Benchmark for CdSb6S8I4 (P-1)

Volume
- calculated, r2SCAN+rVV10: 28.75 Å³/atom
- lab: 28.40 Å³/atom (diffraction)